Pd5Sr (space group No. 191) | DFT (r2SCAN) | modulus of rigidity 49 GPa | Young modulus 130 GPa
Al3BN3P (space group No. 156) | DFT (r2SCAN) | modulus of rigidity 133 GPa | Young modulus 325 GPa
HfMgN2 (space group No. 166) | DFT (r2SCAN) | modulus of rigidity 144 GPa | Young modulus 347 GPa
RhB3S3 (space group Cm) | DFT (r2SCAN) | modulus of rigidity 125 GPa | Young modulus 296 GPa
O5SbTa (space group No. 2) | DFT (r2SCAN) | modulus of rigidity 89 GPa | Young modulus 220 GPa
B4O7Sr (space group No. 31) | DFT (r2SCAN) | modulus of rigidity 131 GPa | Young modulus 310 GPa
Li2O2Pd (space group No. 71) | DFT (r2SCAN) | modulus of rigidity 49 GPa | Young modulus 126 GPa
hexagonal O3Y2 (space group No. 164) | DFT (r2SCAN) | modulus of rigidity 52 GPa | Young modulus 140 GPa [lab value: O3Y2 (Ia-3): shear modulus = 67 GPa, Young's modulus = 174 GPa (ceramic)]
As3Cu3La2 (space group No. 182) | DFT (r2SCAN) | modulus of rigidity 40 GPa | Young modulus 102 GPa
Be4N12P6S (space group No. 8) | DFT (r2SCAN) | modulus of rigidity 89 GPa | Young modulus 224 GPa
NOTa (space group No. 4) | DFT (r2SCAN) | modulus of rigidity 123 GPa | Young modulus 312 GPa
B-Ta2O5 (space group C2/c) | DFT (r2SCAN) | modulus of rigidity 78 GPa | Young modulus 197 GPa [lab value: Ta2O5 (amorphous): Young's modulus = 140 GPa (500 nm thick deposited film, nanoindentation); Ta2O5 (phase not stated): shear modulus = 58 GPa (effective C44 of textured sputtered film, surface acoustic waves)]
B2NP (space group No. 156) | DFT (r2SCAN) | modulus of rigidity 194 GPa | Young modulus 452 GPa
FHfN (space group No. 11) | DFT (r2SCAN) | modulus of rigidity 67 GPa | Young modulus 177 GPa
N2ScTa (space group No. 194) | DFT (r2SCAN) | modulus of rigidity 211 GPa | Young modulus 511 GPa
Al2BeO4 (space group No. 164) | DFT (r2SCAN) | modulus of rigidity 152 GPa | Young modulus 372 GPa [lab value: Al2BeO4 (Pnma): shear modulus = 160 GPa (single crystal, aggregate average of measured single-crystal elastic constants); Al2BeO4 (chrysoberyl, Pnma): Young's modulus = 470 GPa (single crystal, approximate value)]
DyS3Sc (space group No. 62) | DFT (r2SCAN) | modulus of rigidity 39 GPa | Young modulus 101 GPa
Tl2Sn3O7 (space group P-1) | DFT (r2SCAN) | modulus of rigidity 18 GPa | Young modulus 49 GPa
BPaRu3 (space group No. 221) | DFT (r2SCAN) | modulus of rigidity 118 GPa | Young modulus 305 GPa
AlGa2Zr (space group No. 139) | DFT (r2SCAN) | modulus of rigidity 77 GPa | Young modulus 186 GPa
AlGeLiO4 (space group No. 74) | DFT (r2SCAN) | modulus of rigidity 103 GPa | Young modulus 255 GPa
CoCuSnTi (space group No. 216) | DFT (r2SCAN) | modulus of rigidity 42 GPa | Young modulus 116 GPa
NaS2Sc (space group No. 166) | DFT (r2SCAN) | modulus of rigidity 39 GPa | Young modulus 95 GPa
Hf8P9Se7 (space group P4mm) | r²SCAN+rVV10 | modulus of rigidity 56 GPa | Young modulus 144 GPa